| Compound | Symmetry | System | Functional | Result | experiment |
|---|---|---|---|---|---|
| antimony pentachloride | P6_3/mmc, no. 194 | - | r2SCAN+D4 | calculated electronic band gap 1.99 eV | - |
| La2Li3AlPb4 | P-4m2 | - | WC | density of states within about 0.2 eV of the Fermi energy 0.146 states/eV per atom | - |
| ZnCoBa2O2S2 | P3m1, no. 156 | ε_biax = +3.6% in the (0001) plane | HSEsol | total magnetic moment per atom 0.38 Bohr magnetons per atom | - |
| SnAg2SbSe4 | P2/m, no. 10 | - | PET-OMat-S (machine-learned potential) | lowest ω_opt(Γ) (< 0 if imaginary) 41.85 cm-1 | - |
| tantalum trisulfide | Cmcm, no. 63 | - | SG4 | density of states within about 0.2 eV of the Fermi energy 0.223 states/eV per atom | - |
| Co7Ge | Fm-3m, no. 225 | - | PBEsol+DMFT | maximum long-time d-shell magnetic moment in the paramagnetic phase 0.844 μB; max. instantaneous d moment 1.658 μB; quasiparticle mass renormalization 2.134 | - |
| AuCu2Y3 | P4/mmm, no. 123 | - | PBEsol | lowest ω_opt(Γ) (< 0 if imaginary) 59.36 cm-1 | - |
| C10H5FN2 | P-1, no. 2 | - | HSE06+D3(BJ) | volume 11.2 Å^3/atom | volume = 11.77 Å³/atom (293 K, diffraction) |
| VMoB2 | Cm | - | PET-OMat-S (machine-learned potential) | K0 281 GPa | - |
| alpha′-gallium(III) sulfide | Cc, no. 9 | +2.25% shear deformation between [001] and [010] | GLLB-SC | electron effective mass 0.30 m_0 | - |
| PtNiSi2 | Pmc2_1, no. 26 | lattice parameters set to IrPtSi2 values | r2SCAN | K0 117 GPa | - |
| cesium hexafluorohafnate | Fm-3m, no. 225 | - | r2SCAN | ρ 4.789 g/cm³; average nearest-neighbor distance 2.273 angstrom; a-axis lattice constant 9.183 angstrom; ⟨d⟩ from the Hf site to its 6 NNs 1.990 angstrom | - |